First-principles data

* Bi8 O28 Ti5 Zr3 [P1, #1]: HSE06 volume 14 Å³/atom
* Au1 Ga2 Li1 Te4 [I4̄, #82]: Boltzmann equation in r2SCAN+rVV10 share of the lattice thermal conductivity that is tunnelling between modes at 300 K by the Boltzmann equation in r2SCAN 12.71 %, ratio of the best direction's lattice thermal conductivity to the worst's at 300 K by the Boltzmann equation in r2SCAN 1.27, lattice thermal conductivity in its worst direction at 300 K by the Boltzmann equation in r2SCAN 0.57 W/(m K), mean width of the phonons, as a share of their frequency, at 300 K by the Boltzmann equation in r2SCAN 4.61 %, mean lattice thermal conductivity at 300 K by the Boltzmann equation in r2SCAN 0.67 W/(m K)
* N2 V1 Zn1 [I4̄2d, #122]: r2SCAN volume 11 Å³/atom
* F1 Ge1 O3 Tb1 [Cmc2₁, #36]: r2SCAN volume 11 Å³/atom
* Li1 Lu1 O6 Ti2 [Pmc2₁, #26], wavelength: 589: HSE06 with independent particles, at 589 nm refractive index at 589 nm, if that lies below the direct gap, on HSE06's bands 2.17, birefringence at 589 nm, if that lies below the direct gap, on HSE06's bands 0.076
* Ac8Sn4O3 [Pmm2]: r2SCAN+rVV10 density 8.28 g/cm³, cohesive energy 5.29 eV/atom, states at Fermi level 0.301 per eV per atom
* Al4 In1 N5 [Cmc2₁, #36]: HSE06 calculated band gap 4.2 eV [experimental value: Al0.8In0.2N (alloy, P63mc): band gap 4.44 eV (film, in the basal plane, 300 K, spectroscopic ellipsometry)]
* Mg6ZnBe5Si6O24 [P1]: r2SCAN volume 11 Å³/atom
* Ti2Be3Si [Pmna]: r2SCAN volume 11 Å³/atom
* RuAsSe [Pc]: r2SCAN+rVV10 density 8.04 g/cm³, cohesive energy 4.68 eV/atom [experimental value: RuAsSe (arsenopyrite type, P21/c): density 8.11 g/cm³ (298 K, X-ray density)]
* F2 O10 Pb1 Ta3 Te1 Tl1 [P2₁2₁2₁, #19]: r2SCAN formation energy -2.5 eV/atom
* Cu2 O3 Pd2 [I4₁/amd, #141]: r2SCAN+U shear modulus 23 GPa, Young's modulus 65 GPa
* Hf1 N4 Ta1 Ti2 [I4/mmm, #139]: isotropic Eliashberg theory in r2SCAN superconducting temperature by isotropic Eliashberg theory 23.7 K
* Cu2 S3 Si1 Te1 Zn1 [Cm, #8]: HSE06 calculated band gap 1.9 eV
* C1 N4 Ti5 [I4/m, #87], spin-orbit: if heavy: linear response in r2SCAN electron-phonon coupling λ 0.60
* Bi1 O6 Sb1 Sn1 [P312, #149]: HSE06 calculated least direct gap 3.88 eV, calculated band gap with spin-orbit coupling 3.02 eV [experimental value: Bi1 O6 Sb1 Sn1 (cubic pyrochlore, Fd-3m): band gap 2.83 eV (powder, UV-vis diffuse reflectance)]